Calculated properties

- HfCuGaAl (space group Pmmm): hybrid DFT (HSE06) average volume per atom 16 Å^3/atom
- Ga$_5$N$_3$As$_2$ (space group R3m): hybrid DFT (HSE06) average volume per atom 15 Å^3/atom
- AuSn2Sb (space group R-3m): SCAN+rVV10 average volume per atom 25 Å^3/atom
- Y$_2$Au$_3$Zn (space group R-3m): r2SCAN+SOC average volume per atom 20 Å^3/atom
- HfRh3 (space group R-3m): HISS average volume per atom 15 Å^3/atom; vs expt.: HfRh3 (Pm-3m): volume 14.96 Å³/atom (diffraction)
- NaLiZnSeS (space group Cm): hybrid DFT (HSE06) average volume per atom 20 Å^3/atom
- zinc-blende AlAs (space group F-43m), uniaxially strained by +3% along [110]: LAK average volume per atom 24 Å^3/atom; vs expt.: unstrained AlAs (F-43m): volume 22.67 Å³/atom (diffraction)
- Gd2YAg2Al (space group I4mm): hybrid DFT (HSE06) average volume per atom 25 Å^3/atom
- SiC (space group P4$_2$/mnm): SevenNet-l3i5 (machine-learned potential) average volume per atom 11 Å^3/atom; vs expt.: SiC (R3m): volume 10.35 Å³/atom (diffraction)
- Ni$_2$Cd$_3$ (space group P-3m1): DFT (LDA) average volume per atom 16 Å^3/atom
- VPd (space group P2/m): SevenNet-l3i5 (machine-learned potential) average volume per atom 14 Å^3/atom
- LiAlS$_2$ (space group R-3m): DFT-PBEsol average volume per atom 16 Å^3/atom
- Pb$_5$SSe$_2$Te$_2$ (space group R3m): DFT (LDA) average volume per atom 28 Å^3/atom
- Ni3Ga2Al (space group P4/mmm): MACE-MPA-0 (machine-learned potential) average volume per atom 12 Å^3/atom
- ordered Sn$_{0.125}$Ge$_{0.125}$Si$_{0.75}$ (space group R3): DFT (r2SCAN) average volume per atom 20 Å^3/atom
- Ag (space group Fm-3m), -1% uniaxial strain along [110]: DFT (LDA) average volume per atom 16 Å^3/atom; vs expt.: unstrained Ag (Fm-3m): volume 17.05 Å³/atom (293 K, diffraction)